rock-salt titanium carbide (Fm3̄m, no. 225) by PBEsol → electronic DOS in a window of about ±0.2 eV centered on the Fermi energy 0.151 states/eV per atom, average v_F 5.609 10⁵ m/s, polycrystalline shear modulus in the Voigt-Reuss-Hill approximation 190.2 GPa, Hill-averaged Young's modulus 461.0 GPa, C11 556.3 GPa, C12 121.8 GPa [experimental value: shear modulus = 182 GPa (isotropic average of measured elastic constants), Young's modulus = 448 GPa (cubic), C11 = 500 GPa (NaCl structure), C12 = 113 GPa (cubic, single crystal, 298 K)]
MnFeAlAs (P2₁, no. 4) by PBE → electronic DOS in a window of about ±0.2 eV centered on the Fermi energy 0.594 states/eV per atom, DOS spin polarization near E_F -59.14 %, maximum local spin moment 1.984 μB
TiMoCN (R3m) by AM05 → electronic DOS in a window of about ±0.2 eV centered on the Fermi energy 0.382 states/eV per atom, average v_F 5.320 10⁵ m/s
Ti₃SeS₂ (P6̄m2, no. 187), +1% uniaxial deformation along [0001], cell otherwise fixed by PBE (remark: doubtful) → electronic DOS in a window of about ±0.2 eV centered on the Fermi energy 0.222 states/eV per atom
MoReS₂Te₂ (P6̄m2, no. 187) by rev-vdW-DF2 → electronic DOS in a window of about ±0.2 eV centered on the Fermi energy 0.313 states/eV per atom
manganese monogermanide (P2₁3, no. 198) by r2SCAN (remark: doubtful) → electronic DOS in a window of about ±0.2 eV centered on the Fermi energy 0.407 states/eV per atom
ZrTa₂Si₆ (C222, no. 21), under biaxial strain of -2.4% in the (010) plane, other dimensions fixed by LAK → electronic DOS in a window of about ±0.2 eV centered on the Fermi energy 0.191 states/eV per atom
vanadium nitride (P6₃/mmc, no. 194), (0001) biaxial strain, ε = +1% by PBE → electronic DOS in a window of about ±0.2 eV centered on the Fermi energy 0.417 states/eV per atom, strain energy 3.532 meV/atom, average in-plane stress (tensile positive) 6.640 GPa
Ge₂Ga₂Te₅ (P3̄m1, no. 164), (0001) biaxial strain, ε = +2% by r2SCAN+rVV10 (remark: doubtful) → electronic DOS in a window of about ±0.2 eV centered on the Fermi energy 0.329 states/eV per atom
NiCu5Al2 (R-3m), -3% biaxial strain in the (11-20) plane, other dimensions held by PBEsol → electronic DOS in a window of about ±0.2 eV centered on the Fermi energy 0.298 states/eV per atom, average in-plane stress (tensile positive) -13.55 GPa
ordered TiGe₀.₅Si₁.₅ (C2, no. 5) by r2SCAN → electronic DOS in a window of about ±0.2 eV centered on the Fermi energy 0.334 states/eV per atom
BaCuSnTe₄ (I4̄, no. 82) by PBE → electronic DOS in a window of about ±0.2 eV centered on the Fermi energy 0.596 states/eV per atom
RuCoAl2 (P4/mmm) by vdW-DF-C09 → electronic DOS in a window of about ±0.2 eV centered on the Fermi energy 0.546 states/eV per atom, average v_F 3.994 10⁵ m/s
Sr2SnNbO6 (P4/mmm), at 9 GPa by PBEsol → electronic DOS in a window of about ±0.2 eV centered on the Fermi energy 0.315 states/eV per atom
Mn₃Sb (Pm3̄m, no. 221) by PBE (remark: doubtful) → electronic DOS in a window of about ±0.2 eV centered on the Fermi energy 0.377 states/eV per atom, average v_F 2.375 10⁵ m/s, DOS spin polarization near E_F -15.60 %
Ag₂Hg (P6/mmm, no. 191) by PBE → electronic DOS in a window of about ±0.2 eV centered on the Fermi energy 0.325 states/eV per atom, polycrystalline shear modulus in the Voigt-Reuss-Hill approximation 10.37 GPa, Hill-averaged Young's modulus 29.72 GPa, C11 100.5 GPa, C12 74.54 GPa, C13 43.73 GPa
Heusler TiCo₂Mn by optB88-vdW → electronic DOS in a window of about ±0.2 eV centered on the Fermi energy 0.492 states/eV per atom, average v_F 2.842 10⁵ m/s, DOS spin polarization near E_F 56.34 %, polycrystalline shear modulus in the Voigt-Reuss-Hill approximation 74.69 GPa, Hill-averaged Young's modulus 195.6 GPa, C11 238.8 GPa
PbGe (F4̄3m, no. 216), +1.6% uniaxial deformation along [111], cell otherwise fixed by r2SCAN+rVV10 → electronic DOS in a window of about ±0.2 eV centered on the Fermi energy 0.147 states/eV per atom, strain energy 2.076 meV/atom, uniaxial stress (+ tensile, − compressive) 1.321 GPa
BAlSb₂ (R3m, no. 160) by PBE (remark: doubtful) → electronic DOS in a window of about ±0.2 eV centered on the Fermi energy 0.048 states/eV per atom
VS2, sheet by PBEsol (remark: doubtful) → electronic DOS in a window of about ±0.2 eV centered on the Fermi energy 0.785 states/eV per atom, maximum local spin moment 0.001 μB
Ge₂SbAuTe₅ (P3m1, no. 156), (0001) biaxial strain, ε = +2% by LDA → electronic DOS in a window of about ±0.2 eV centered on the Fermi energy 0.630 states/eV per atom
rock-salt InN (Fm-3m) by RPBE (remark: doubtful) → electronic DOS in a window of about ±0.2 eV centered on the Fermi energy 0.025 states/eV per atom
InGa₃C₃ (P6̄m2, no. 187) by PBE → electronic DOS in a window of about ±0.2 eV centered on the Fermi energy 0.282 states/eV per atom
ReCl6 (R-3), at 2 GPa by PBEsol → electronic DOS in a window of about ±0.2 eV centered on the Fermi energy 0.562 states/eV per atom, DOS spin polarization near E_F 63.67 %, maximum local spin moment 0.803 μB
NiAs-type titanium arsenide by PBE → electronic DOS in a window of about ±0.2 eV centered on the Fermi energy 0.849 states/eV per atom, average v_F 2.604 10⁵ m/s
Nd₂NiO₄ (I4/mmm, no. 139), at 9 GPa by PBE+U (remark: not the ground state; doubtful) → electronic DOS in a window of about ±0.2 eV centered on the Fermi energy 0.229 states/eV per atom, DOS spin polarization near E_F -40.70 %
InAu3 (Fm-3m) by PBEsol → electronic DOS in a window of about ±0.2 eV centered on the Fermi energy 0.282 states/eV per atom, C11 130.9 GPa, C12 143.8 GPa, C44 40.70 GPa
NbWS₄, 2D sheet, strained +3.6% along both in-plane axes by AM05 → electronic DOS in a window of about ±0.2 eV centered on the Fermi energy 0.400 states/eV per atom, strain energy 36.57 meV/atom, mean in-plane stress (σ_xx + σ_yy)/2 (negative in compression) 5.071 N/m
Ti₂ZrCN₂ (P3m1, no. 156), +1% [11̄00] uniaxial strain by PBEsol → electronic DOS in a window of about ±0.2 eV centered on the Fermi energy 0.372 states/eV per atom, strain energy 1.354 meV/atom, uniaxial stress (+ tensile, − compressive) 4.250 GPa
NiAg₃ (Pm3̄m, no. 221) by PBE (remark: doubtful) → electronic DOS in a window of about ±0.2 eV centered on the Fermi energy 0.599 states/eV per atom
PtCu₅ (C2/m, no. 12), -0.5% [001] uniaxial strain by r2SCAN → electronic DOS in a window of about ±0.2 eV centered on the Fermi energy 0.304 states/eV per atom, strain energy 0.157 meV/atom, uniaxial stress (+ tensile, − compressive) -0.690 GPa
Pt₂In₃Sn (R3m, no. 160) by PBE → electronic DOS in a window of about ±0.2 eV centered on the Fermi energy 0.407 states/eV per atom